Computed values

formula & symmetry & system & lab value & method & remark & result \\
\hline
V4AlN3 & P63/mmc & - & - & PBEsol & - & density 5.604 g/cm^3; mean NN distance 2.081 Å; lattice parameter a 2.900 Å; length of lattice vector c 22.19 Å; average V-site bond length (first coordination sphere) 2.015 Å \\
SrGa2 & P6/mmm & - & - & LDA & - & DOS near EF (about ±0.2 eV) 0.461 states/eV per atom; mean Fermi speed 5.156 10⁵ m/s \\
cubic NbMnCoAl & #216 & under biaxial strain of -1% in the (001) plane & - & PBE & doubtful: it includes the strain energy of another functional's geometry & strain energy Es 9.339 meV atom⁻¹ \\
monoclinic Ga₄PAs₂Sb & #8 & - & - & PET-MAD-S 1.6+D3(BJ) (machine-learned potential) & - & θD from the mean sound velocity 320.9 K \\
Au2ClBr & Amm2 & - & - & PBEsol & - & ΔHf 0.07 eV atom⁻¹ \\
monoclinic SnSi₃CGe₃ & #8 & uniaxial [010] strain of -1.5% & - & PET-MAD-S 1.6 (machine-learned potential) & - & cell volume per atom 19.3 A^3/atom \\
Mg2Zn2TeSe3 & Fmm2 & -1.5% biaxial strain in the (001) plane & - & PBE & - & calculated direct gap Eg,dir 1.535 eV \\
cubic ScSn₃Si₄ & #221 & under biaxial strain of -1.5% in the (001) plane & - & PBE & - & DOS near EF (about ±0.2 eV) 0.598 states/eV per atom; strain energy Es 5.556 meV atom⁻¹; average in-plane normal stress (+ tensile, − compressive) -2.696 GPa \\
orthorhombic Ni₂Ag₃Cu₂Ga & #47 & under 12 GPa pressure & - & LDA & - & electronic density of states at the Fermi level N(EF) 0.277 states/eV per atom \\
VMoN2 & P-3m1 & - & - & r²SCAN & doubtful: the cell's symmetry or starting geometry may have kept it from a lower structure & cell volume per atom 9.3 A^3/atom \\
rhombohedral Cd₂AsI & #166 & under biaxial strain of +1% in the (101̄0) plane & - & PET-OMat-S (machine-learned potential) & - & strain energy Es 0.811 meV atom⁻¹; average in-plane normal stress (+ tensile, − compressive) 0.436 GPa \\
monoclinic H₂CdSnO₄ & #6 & - & - & PBE+U & doubtful & hole eff. mass (directional harmonic avg.) 2.061 mₑ \\
hexagonal NiCu & #187 & - & - & PBEsol & - & density 9.401 g/cm^3; mean NN distance 2.468 Å; lattice parameter a 2.468 Å; length of lattice vector c 4.093 Å; average Cu-site bond length (12 nearest neighbors) 2.481 Å \\
beta-Si₃N₄ & - & uniaxial [0001] strain of +2.25% & unstrained Si3N4 (P63/m): volume 10.39 Å³/atom (200 K, diffraction) & non-SCC DFTB (tight binding) & - & cell volume per atom 10.6 A^3/atom \\
orthorhombic IrCoCu₂Al₄ & #35 & - & - & r²SCAN & - & DOS near EF (about ±0.2 eV) 0.085 states/eV per atom \\
trigonal WTaSe₃Te & #156 & uniaxial [112̄0] strain of -0.8% & - & TPSS & - & DOS near EF (about ±0.2 eV) 0.673 states/eV per atom \\